DFT results

When PbSnMgTe3 (Imm2) (+3% biaxial strain in (100), no Poisson relaxation) is calculated with HSE06 hybrid DFT, the calculated smallest direct gap is 1.334 eV, the energy relative to the unstrained cell is 16.14 meV/atom and the mean in-plane stress, positive in tension is 2.546 GPa.

We ran HSE06+D3(BJ) on PSeCl (P21/m) and found that its calculated smallest direct gap is 1.036 eV and its median energy of the optical transitions is 4.903 eV.

When C32H30O8S2 (P-1) (at 1.5 GPa) is calculated with HSE06+D3(BJ) (remark: doubtful: the cell isn't fully relaxed), the calculated smallest direct gap is 1.251 eV and the hole mass (harmonic mean over directions) is 5.537 m_e.

We ran HSE06 hybrid DFT on Zn2HgSe3 (P1) (cell parameters taken from Zn2HgS3) and found that its calculated smallest direct gap is 1.623 eV and its hole mass (harmonic mean over directions) is 0.552 m_e.

When NaCaLaBr6 (P3) (cell parameters taken from NaSrLaBr6) is calculated with DFT (PBEsol), the calculated smallest direct gap is 3.301 eV.

When K5PtCuO2 (P4/mmm) is calculated with sX-LDA, the calculated smallest direct gap is 0.862 eV.

When Fr3HF2 (P-3m1) is calculated with HSEsol, the calculated smallest direct gap is 3.913 eV, the shear modulus (Hill average) is 9.33 GPa, the Young's modulus (Hill average) is 24.02 GPa, the elastic constant C11 is 30.30 GPa, the elastic constant C12 is 11.59 GPa and the elastic constant C13 is 14.20 GPa.

In experiments on unstrained Na6CdS4 (P63mc), the band gap is 2.92 eV (diffuse reflectance). When Na6CdS4 (P63mc) (on the lattice of Na6FeS4) is calculated with r2SCAN meta-GGA, the calculated smallest direct gap is 2.794 eV.

We ran LC-ωPBE on NaInHfF6 (P312) (remark: doubtful: the run may have ended in a false, metastable or unconverged electronic or spin state) and found that its calculated smallest direct gap is 11.23 eV.

When orthorhombic FeS2 (+2.4% strain applied along the [010] axis) is calculated with optB88-vdW, the calculated smallest direct gap is 1.149 eV.

When Ca2PbCl6 (P-31m) ((0001) plane strained biaxially by -0.75%) is calculated with SOGGA11-X, the calculated smallest direct gap is 6.700 eV.

When Ge2H12B2N2 (P21/c) is calculated with LC-ωPBE, the calculated smallest direct gap is 10.40 eV.

We ran DFT-LDA on BaSc2Te4O12 (P-1) (-3.6% uniaxial strain along [100], other dimensions held) and found that its calculated smallest direct gap is 3.514 eV.

We ran evGW0@r2SCAN on Cl (Cmce) (at 6 GPa) and found that its calculated smallest direct gap is 5.561 eV.

We ran DFT (PBEsol) on RbIF6 (R-3m) and found that its calculated smallest direct gap is 3.969 eV.

We ran mBJ on ordered Ba0.5Sr0.5PF5 (Imm2) (cell parameters taken from BaSrB2F10) and found that its calculated smallest direct gap is 6.248 eV.

We ran HSE06 hybrid DFT on GaAlSTeSe (P1) ((100) plane strained biaxially by -0.5%) and found that its calculated smallest direct gap is 2.862 eV and its median energy of the optical transitions is 6.065 eV.

When Ge8H26Al2N4 (P-1) is calculated with DFT-LDA, the calculated smallest direct gap is 3.127 eV.

When CsBe4Bi3 (P4/mmm) is calculated with HSE06 hybrid DFT, the calculated smallest direct gap is 0.242 eV.

We ran HSE06+D3 on COSe (R3m) (at 4 GPa) and found that its calculated smallest direct gap is 4.731 eV and its hole mass (harmonic mean over directions) is 1.548 m_e.

We ran HSE06 hybrid DFT on FrAgSnCl2F4 (C2) (+1.6% biaxial strain in the (001) plane, other dimensions held) and found that its calculated smallest direct gap is 4.393 eV.

When Al5InP2As4 (P3m1) is calculated with DD-RSH-CAM, the calculated smallest direct gap is 1.944 eV and the median energy of the optical transitions is 5.038 eV.

When Mg4HgPbSe4Te2 (Cm) (+3% biaxial strain in the (010) plane, other dimensions held) is calculated with SCAN+rVV10, the calculated smallest direct gap is 1.466 eV.

Experiment gives As2S3 (phase not stated) a smallest direct gap of 2.9 eV (single crystal, 10 K, strong direct-transition edge, optical absorption). We ran PBE0 on orpiment (As2S3) and found that its calculated smallest direct gap is 3.712 eV.